{"formula": "MgZnO2", "sg": "Pmc2_1, no. 26", "xc": "r2SCAN", "remark": "doubtful", "hole effective mass (harmonic mean over directions) [m₀]": 1.205}
{"formula": "Au2SnS3", "sg": "Cc, no. 9", "xc": "PBE", "remark": "doubtful", "hole effective mass (harmonic mean over directions) [m₀]": 1.053}
{"formula": "AlB3N3As", "sg": "Imm2, no. 44", "xc": "rev-vdW-DF2", "hole effective mass (harmonic mean over directions) [m₀]": 0.543}
{"formula": "Ge2ScSbTe5", "sg": "Cm, no. 8", "xc": "r2SCAN", "hole effective mass (harmonic mean over directions) [m₀]": 0.192}
{"formula": "MgZnSi2O6", "sg": "R3, no. 146", "case": "-3.6% uniaxial deformation along [11-20]", "xc": "PBEsol", "remark": "doubtful", "hole effective mass (harmonic mean over directions) [m₀]": 2.005}
{"formula": "PtGeO2", "sg": "P4mm, no. 99", "xc": "PBE", "remark": "doubtful", "hole effective mass (harmonic mean over directions) [m₀]": 1.230}
{"formula": "BaSrTi2O6", "sg": "P4mm, no. 99", "case": "(001) in-plane biaxial strain of -1.5%", "xc": "rSCAN", "remark": "doubtful", "hole effective mass (harmonic mean over directions) [m₀]": 1.248}
{"formula": "LuIn2GaO6", "sg": "R3, no. 146", "xc": "PBE", "remark": "doubtful", "hole effective mass (harmonic mean over directions) [m₀]": 2.486}
{"formula": "BiAsSe2Te", "case": "sheet", "xc": "PBE", "remark": "doubtful", "hole effective mass (harmonic mean over directions) [m₀]": 0.734}
{"formula": "MoS2", "case": "sheet, -1.2% biaxial strain in its plane", "xc": "non-SCC DFTB+LJ (tight binding)", "hole effective mass (harmonic mean over directions) [m₀]": 0.786, "E_strained − E_unstrained [meV per atom]": 5.682, "avg. in-plane σ_2D (tension > 0) [N/m]": -2.430}
{"formula": "Sn2GeSiO8", "sg": "P2, no. 3", "xc": "PBEsol", "remark": "doubtful", "hole effective mass (harmonic mean over directions) [m₀]": 2.127}
{"formula": "GaAl2P3", "sg": "C222, no. 21", "case": "(010) in-plane biaxial strain of -2%", "xc": "LDA", "hole effective mass (harmonic mean over directions) [m₀]": 0.294}
{"formula": "AgLuS2", "sg": "R-3m, no. 166", "xc": "WC", "hole effective mass (harmonic mean over directions) [m₀]": 0.315}
{"formula": "natrite (Na2CO3)", "xc": "mBJ", "remark": "doubtful", "hole effective mass (harmonic mean over directions) [m₀]": 4.243}
{"formula": "24R-SiC", "sg": "R3m, no. 160", "case": "+1.5% uniaxial deformation along [11-20]", "observed": "unstrained SiC (4H, P63mc): hole mass = 1 m_e (300 K)", "xc": "PBE", "hole effective mass (harmonic mean over directions) [m₀]": 0.560, "E_strained − E_unstrained [meV per atom]": 3.165, "axial stress under uniaxial loading (tensile positive) [GPa]": 6.588}
{"formula": "Sc2In2GaN5", "sg": "Imm2, no. 44", "xc": "LDA", "remark": "doubtful", "hole effective mass (harmonic mean over directions) [m₀]": 0.470}
{"formula": "Ba2ScNbO6", "sg": "C2/m, no. 12", "case": "constrained to the Ba2NdNbO6 lattice", "xc": "PBEsol", "remark": "doubtful", "hole effective mass (harmonic mean over directions) [m₀]": 1.453}
{"formula": "t-BaSnF4", "case": "(001) in-plane biaxial strain of -1.6%", "xc": "PBE+D3(BJ)", "hole effective mass (harmonic mean over directions) [m₀]": 2.148, "E_strained − E_unstrained [meV per atom]": 2.061, "direction-averaged in-plane stress σ_ip (positive for tension) [GPa]": -1.108}
{"formula": "Pb4SSe3", "sg": "Imm2, no. 44", "xc": "mBJ", "hole effective mass (harmonic mean over directions) [m₀]": 0.280}
{"formula": "InGaO3", "sg": "R3c", "case": "+4.5% uniaxial strain along [0001], other dimensions held", "xc": "r2SCAN", "remark": "doubtful", "hole effective mass (harmonic mean over directions) [m₀]": 1.487}
{"formula": "NiPS3", "sg": "C2/m, no. 12", "case": "+1% biaxial strain in (001), no Poisson relaxation", "observed": "unstrained NiPS3 (monoclinic layered honeycomb, C2/m): ordered moment = 1.05 μB (for Ni, quoted from earlier experiment)", "xc": "r2SCAN", "hole effective mass (harmonic mean over directions) [m₀]": 1.048, "maximum local spin moment [μ_B]": 1.369}
{"formula": "Sn3GeS8", "case": "2D sheet, uniaxial strain ε_xx = +1%, x ∥ shortest lattice vector", "xc": "PBEsol", "remark": "doubtful", "hole effective mass (harmonic mean over directions) [m₀]": 0.417}
{"formula": "orthorhombic tridymite (SiO2)", "sg": "C222_1, no. 20", "xc": "PBE", "remark": "doubtful", "hole effective mass (harmonic mean over directions) [m₀]": 2.405}
{"formula": "Mg2Cd2Se3Te", "sg": "P3m1, no. 156", "xc": "r2SCAN", "hole effective mass (harmonic mean over directions) [m₀]": 0.488}